MnNiAs (space group P$\bar{6}$2m) was studied in r²SCAN+rVV10, where its maximum atomic magnetic moment μ$_{max}$ equals 3.76 μB, its saturation magnetization equals 0.00 T, its abs((N_↑ − N_↓)/(N_↑ + N_↓)) at E$_F$ equals 0.0 % and its lowest energy among non-FM spin configurations, referenced to FM equals -4.8 meV per magnetic atom.
BaFeTeO$_6$ (space group C2) was studied in r²SCAN+U (remark: the magnetic order is undecided), where its maximum atomic magnetic moment μ$_{max}$ equals 3.41 μB, its saturation magnetization equals 0.35 T and its lowest energy among non-FM spin configurations, referenced to FM equals 0.0 meV per magnetic atom.
Within r²SCAN, CsCu$_2$F$_7$ (space group I4/mmm) is found to have a maximum atomic magnetic moment μ$_{max}$ of 1.10 μB, a saturation magnetization of 0.00 T and a lowest energy among non-FM spin configurations, referenced to FM of -243 meV per magnetic atom.
Within r²SCAN+rVV10, spinel MnCr$_2$S$_4$ (space group Fd$\bar{3}$m) is found to have a maximum atomic magnetic moment μ$_{max}$ of 4.11 μB, a saturation magnetization of 0.55 T and a lowest energy among non-FM spin configurations, referenced to FM of -7 meV per magnetic atom. When it is measured, the ordered moment is 4.7 μB (for Mn, at 4.2 K, by neutron diffraction) and the saturation moment per atom is 0.1757 μB (single crystal, 1.8 K, SQUID magnetometry).
Zn$_3$MnS$_4$ (space group Pmc2$_1$) was studied in r²SCAN, where its maximum atomic magnetic moment μ$_{max}$ equals 4.12 μB, its saturation magnetization equals 0.00 T and its lowest energy among non-FM spin configurations, referenced to FM equals -113 meV per magnetic atom.
Within r²SCAN, SrRu$_2$O$_6$ (space group P$\bar{3}$1m) is found to have a maximum atomic magnetic moment μ$_{max}$ of 1.41 μB, a saturation magnetization of 0.00 T and a lowest energy among non-FM spin configurations, referenced to FM of -207 meV per magnetic atom. Experiment gives it an ordered moment of 1.3 μB (for Ru).
Within r²SCAN, Lu2Mn2Si2C (space group C2/m) is found to have a maximum atomic magnetic moment μ$_{max}$ of 2.23 μB, a saturation magnetization of 0.00 T, an abs((N_↑ − N_↓)/(N_↑ + N_↓)) at E$_F$ of 0.0 % and a lowest energy among non-FM spin configurations, referenced to FM of -79 meV per magnetic atom.
CeNi$_3$Cu$_2$ (space group P6/mmm) was studied in r²SCAN, where its maximum atomic magnetic moment μ$_{max}$ equals 0.70 μB, its saturation magnetization equals 0.00 T, its abs((N_↑ − N_↓)/(N_↑ + N_↓)) at E$_F$ equals 0.0 % and its lowest energy among non-FM spin configurations, referenced to FM equals -26 meV per magnetic atom.
Within r²SCAN, Sr$_4$MnO$_5$ (space group Pmmm) (remark: the magnetic order is undecided) is found to have a maximum atomic magnetic moment μ$_{max}$ of 2.73 μB, a saturation magnetization of 0.00 T and an abs((N_↑ − N_↓)/(N_↑ + N_↓)) at E$_F$ of 0.0 %.
FeO (space group P42/mmc) was studied in r²SCAN+rVV10, where its maximum atomic magnetic moment μ$_{max}$ equals 3.30 μB, its saturation magnetization equals 0.00 T, its abs((N_↑ − N_↓)/(N_↑ + N_↓)) at E$_F$ equals 0.0 % and its lowest energy among non-FM spin configurations, referenced to FM equals -122.6 meV per magnetic atom. In the lab, FeO (Fm-3m) shows an ordered moment of 4.03 μB (for Fe, for the composition Fe₀.₉₉O, at 8 K, by neutron diffraction, on a powder).
Within r²SCAN, Na$_2$MnF$_4$ (space group P4$_1$22) (remark: the magnetic order is undecided) is found to have a maximum atomic magnetic moment μ$_{max}$ of 4.19 μB, a saturation magnetization of 0.59 T and a lowest energy among non-FM spin configurations, referenced to FM of 0.0 meV per magnetic atom.
Within r²SCAN, half-Heusler LiMnAs is found to have a maximum atomic magnetic moment μ$_{max}$ of 4.16 μB, a saturation magnetization of 0.00 T and a lowest energy among non-FM spin configurations, referenced to FM of -182 meV per magnetic atom. In experiments on LiMnAs (P4/nmm), the ordered moment is 3.72 μB (for Mn, at 1.6 K, by neutron diffraction, on a powder).
Within r²SCAN, NaCr$_2$F$_6$ (space group C2/c) is found to have a maximum atomic magnetic moment μ$_{max}$ of 3.09 μB, a saturation magnetization of 0.76 T and a lowest energy among non-FM spin configurations, referenced to FM of 2.7 meV per magnetic atom.
Within r²SCAN, UWC$_2$ (space group Pnma) is found to have a maximum atomic magnetic moment μ$_{max}$ of 0.94 μB, a saturation magnetization of 0.00 T and an abs((N_↑ − N_↓)/(N_↑ + N_↓)) at E$_F$ of 0.0 %.
Sr$_3$V$_2$H$_2$O$_5$ (space group Immm) was studied in r²SCAN, where its maximum atomic magnetic moment μ$_{max}$ equals 1.27 μB, its saturation magnetization equals 0.00 T and its lowest energy among non-FM spin configurations, referenced to FM equals -134 meV per magnetic atom.
GdAl3O6 (space group P63/m) was studied in GGA-PBE, where its maximum atomic magnetic moment μ$_{max}$ equals 6.77 μB, its saturation magnetization equals 0.00 T and its lowest energy among non-FM spin configurations, referenced to FM equals -4 meV per magnetic atom.
WMoCl6 (space group R3) was studied in r²SCAN+U+rVV10, where its maximum atomic magnetic moment μ$_{max}$ equals 2.12 μB, its saturation magnetization equals 0.00 T and its lowest energy among non-FM spin configurations, referenced to FM equals -27 meV per magnetic atom.
Within GGA-PBE, Eu7O7Br4 (space group R3m) is found to have a maximum atomic magnetic moment μ$_{max}$ of 6.38 μB, a saturation magnetization of 0.97 T and an abs((N_↑ − N_↓)/(N_↑ + N_↓)) at E$_F$ of 66 %.
Rb$_2$Mn$_3$Cl$_8$ (space group P$\bar{3}$m1) was studied in r²SCAN+rVV10, where its maximum atomic magnetic moment μ$_{max}$ equals 4.37 μB, its saturation magnetization equals 0.00 T and its lowest energy among non-FM spin configurations, referenced to FM equals -55 meV per magnetic atom.
Within r²SCAN, UGeTe (space group P4/nmm) (remark: the magnetic order is undecided) is found to have a maximum atomic magnetic moment μ$_{max}$ of 2.20 μB, a saturation magnetization of 0.34 T, an abs((N_↑ − N_↓)/(N_↑ + N_↓)) at E$_F$ of 76 % and a lowest energy among non-FM spin configurations, referenced to FM of 0.0 meV per magnetic atom. When UGeTe (UGeTe type, I4/mmm) is measured, the ordered moment is 1.5 μB (for U).
Sr$_7$Mn$_7$O$_{19}$ (space group P2/m) was studied in r²SCAN+U, where its maximum atomic magnetic moment μ$_{max}$ equals 3.18 μB, its saturation magnetization equals 0.00 T and its lowest energy among non-FM spin configurations, referenced to FM equals -20 meV per magnetic atom.
Within r²SCAN+U, BaFe$_2$O$_4$ (space group P6$_3$22) is found to have a maximum atomic magnetic moment μ$_{max}$ of 3.63 μB, a saturation magnetization of 0.00 T and a lowest energy among non-FM spin configurations, referenced to FM of -353.2 meV per magnetic atom. As measured, BaFe2O4 (gamma, stuffed tridymite, orthorhombic Cmc2_1, Cmc21) has an ordered moment of 3.74 μB (for Fe, 300 K, neutron powder diffraction).
Zr3FeB5 (space group Amm2) was studied in GGA-PBE, where its maximum atomic magnetic moment μ$_{max}$ equals 0.85 μB, its saturation magnetization equals 0.00 T, its abs((N_↑ − N_↓)/(N_↑ + N_↓)) at E$_F$ equals 0.0 % and its lowest energy among non-FM spin configurations, referenced to FM equals 0.0 meV per magnetic atom.
Within r²SCAN+U, K$_2$CoF$_5$ (space group P4/mmm) is found to have a maximum atomic magnetic moment μ$_{max}$ of 3.11 μB, a saturation magnetization of 0.00 T and a lowest energy among non-FM spin configurations, referenced to FM of -70 meV per magnetic atom.
Within r²SCAN, CuNiF6 (space group R-3) (remark: the magnetic order is undecided) is found to have a maximum atomic magnetic moment μ$_{max}$ of 1.04 μB and a saturation magnetization of 0.13 T.
Within r²SCAN+U, Li2Co3MnO6 (space group C2/m) is found to have a maximum atomic magnetic moment μ$_{max}$ of 2.93 μB, a saturation magnetization of 1.30 T and a lowest energy among non-FM spin configurations, referenced to FM of 6.6 meV per magnetic atom.
CaMnGe (space group P6$_3$/mmc) was studied in r²SCAN, where its maximum atomic magnetic moment μ$_{max}$ equals 4.05 μB, its saturation magnetization equals 0.00 T, its abs((N_↑ − N_↓)/(N_↑ + N_↓)) at E$_F$ equals 0.0 % and its lowest energy among non-FM spin configurations, referenced to FM equals -104 meV per magnetic atom. In the lab, CaMnGe (P4/nmm) shows an ordered moment of 3.8 μB (powder, for Mn, neutron diffraction).
Ca$_2$Mn$_2$AsCl$_5$ (space group R$\bar{3}$m) was studied in r²SCAN+U+rVV10, where its maximum atomic magnetic moment μ$_{max}$ equals 4.58 μB and its lowest energy among non-FM spin configurations, referenced to FM equals -125 meV per magnetic atom.
Within r²SCAN+U, CaMnO$_3$ (space group Fddd) is found to have a maximum atomic magnetic moment μ$_{max}$ of 2.65 μB, a saturation magnetization of 0.00 T and a lowest energy among non-FM spin configurations, referenced to FM of -14.5 meV per magnetic atom. Experimentally, CaMnO3 (Pnma) has an ordered moment of 2.6 μB (for Mn).
cubic PbVO$_3$ (space group Pm$\bar{3}$m) was studied in GGA-PBE, where its maximum atomic magnetic moment μ$_{max}$ equals 0.39 μB, its saturation magnetization equals 0.00 T, its abs((N_↑ − N_↓)/(N_↑ + N_↓)) at E$_F$ equals 0.0 % and its lowest energy among non-FM spin configurations, referenced to FM equals -7 meV per magnetic atom.
YFe$_2$Ge$_2$ (space group I4/mmm) was studied in GGA-PBEsol, where its maximum atomic magnetic moment μ$_{max}$ equals 1.17 μB, its saturation magnetization equals 0.00 T, its abs((N_↑ − N_↓)/(N_↑ + N_↓)) at E$_F$ equals 0.0 % and its lowest energy among non-FM spin configurations, referenced to FM equals -16 meV per magnetic atom.
YRh$_2$Pb (space group Fm$\bar{3}$m) was studied in r²SCAN, where its maximum atomic magnetic moment μ$_{max}$ equals 0.41 μB, its saturation magnetization equals 0.13 T, its abs((N_↑ − N_↓)/(N_↑ + N_↓)) at E$_F$ equals 26 % and its lowest energy among non-FM spin configurations, referenced to FM equals 16 meV per magnetic atom.